According to DFT-r2SCAN, Ru4CoSi (space group P4/mmm) has a crystal density of 10.55 g/cm3, an energy above the convex hull of competing phases of 158 meV atom⁻¹, an E_coh of 5.83 eV/atom and a density of states at the Fermi energy of 0.79 per eV per atom. According to DFT-r2SCAN, Zn3CuBa3 (space group Imm2) has a bulk modulus K of 22 GPa. At the Meep, on r2SCAN level, InY4Li2Ge4 (space group C2/m) shows a WGP extinction ratio at 365 nm of 30.4 dB and a WGP transmittance at 365 nm of 65 %. According to DFT-r2SCAN, Bi3SbTe6 (space group P21/m) has a crystal density of 6.78 g/cm3, an energy above the convex hull of competing phases of 37 meV atom⁻¹ and an E_coh of 2.50 eV/atom. Measurements on SnZnSb2 (I-42d) find a band gap of 0.4 eV and a band gap of 0.4 eV (chalcopyrite, 298 K). At the DFT-r2SCAN level, chalcopyrite-type SnZnSb2 shows a calculated direct band gap of 0.18 eV and a calculated electronic band gap Eg with SOC included of 0.00 eV. At the DFT-r2SCAN level, the Al4Au3Th2Si2 (1 5 1) surface (space group Cmmm) shows a WF of 4.2 eV. According to r2SCAN+rVV10, Hg2GeSiP4 (space group I-4) (temperature: 300, grain: 1) has a lattice thermal conductivity along the most conductive direction at 300 K (BTE, r2SCAN) of 2.82 W/mK, a direction-averaged phonon thermal conductivity of the isotopically pure crystal at 300 K from the Boltzmann transport equation with r2SCAN of 2.73 W/mK, a 4-phonon to total scattering rate ratio for heat-carrying modes (phonon BTE, r2SCAN, 300 K) of 26.3 %, a phonon mean free path at 50% cumulative lattice thermal conductivity at 300 K (BTE, r2SCAN) of 83.3 nm, an a-axis lattice thermal conductivity at 300 K (r2SCAN, phonon BTE) of 2.82 W/mK and a κ_lat,b (300 K, BTE, r2SCAN) of 2.82 W/mK. At the DFT-r2SCAN level, the Bi2CuSe4O12 (1 1 0) surface (space group P21/c) (remark: may be polar) shows a surface formation energy of 0.4 J/m^2. At the DFT-r2SCAN level, the CuLaSi (10-12) surface (space group P63/mmc) shows a WF of 3.4 eV. At the r2SCAN+rVV10 level, the Rb4P2Se9 (0 0 1) surface (space group C2/c) shows a surface formation energy of 0.3 J/m^2. According to DFT-r2SCAN, W7V (space group R-3m) has a ΔHf of -0.1 eV/atom. According to r2SCAN+rVV10, the In2Ni2Sc (0001) surface (space group P-3m1) (NM calculation) has a surface formation energy of 1.4 J/m^2. At the r2SCAN+U level, Sn3Co3Li4Sb2O16 (space group Cm) shows a volume per atom of 11 A^3/atom. According to DFT-HSE06, SnMgAsP (space group I212121) has a calculated direct band gap of 1.68 eV, a crystal density of 3.94 g/cm3 and an energy above the convex hull of competing phases of 4 meV atom⁻¹. According to DFT-r2SCAN, Ba5Pa3O12 (space group P-62m) has a bulk modulus K of 92 GPa. At the isotropic Eliashberg theory in r2SCAN level, Sc5O7 (space group C2/m) shows an isotropic Eliashberg Tc (r2SCAN, SOC-corrected where applicable) of 0.0 K.